Calculated properties

According to GFN1-xTB (tight binding), 3R-WS2 in R3m has a volume of 16.9 Å3/atom. In experiments on it, the volume is 17.74 Å³/atom (diffraction). At the HSE06 hybrid DFT level, β-MoSi2 in P6222 shows a theoretical Eg (direct) of 1.110 eV. According to PET-OMat-S (machine-learned potential), As1 Bi1 Hf3 P1 Ru3 in P-6, No. 174 (at 10 GPa) has a volume of 16.4 Å3/atom. At the r²SCAN+rVV10 level, AcH₂ (actinium hydride) in Fm-3m, No. 225 (-2.25% uniaxial strain along [111]) shows a volume of 16.8 Å3/atom.